1. W3MoS3Se5 (No. 156), pressure: 3 GPa: HSE06+D3(BJ) calculated lowest direct band-gap energy E_dir 1.646 eV
2. Al4N3P (No. 215), +2.25% (001) biaxial strain, out-of-plane dimension fixed: DFT (r2SCAN) (remark: doubtful: the gap is so narrow that the bands may be crossed or inverted) calculated lowest direct band-gap energy E_dir 0.211 eV
3. MoSiGe (No. 153), under biaxial strain of -0.75% in the (0001) plane: HISS calculated lowest direct band-gap energy E_dir 1.203 eV, elastic strain energy 2.118 meV per atom, avg. in-plane stress (+ = tension) -3.337 GPa
4. NaLi3Cl2I2 (No. 5): hybrid DFT (HSE06) calculated lowest direct band-gap energy E_dir 5.247 eV
5. gallium aluminum nitride (GaAl2N3) (No. 44): WC calculated lowest direct band-gap energy E_dir 3.209 eV [lab value: GaAl2N3 (alloy, P63mc): band gap = 4.87 eV (film, optical transmittance and reflectance)]
6. ordered WS1.25Se0.75 (No. 156), pressure: 1 GPa: HSE06+D3(BJ) calculated lowest direct band-gap energy E_dir 1.305 eV
7. AlBN2 (No. 7), +1.5% [001] uniaxial strain, lateral dimensions fixed: DFT (LDA) calculated lowest direct band-gap energy E_dir 2.991 eV
8. B1 zinc(II) oxide: HSE03 calculated lowest direct band-gap energy E_dir 3.619 eV [lab value: ZnO (wurtzite, P63mc): band gap = 3.37 eV (bulk)]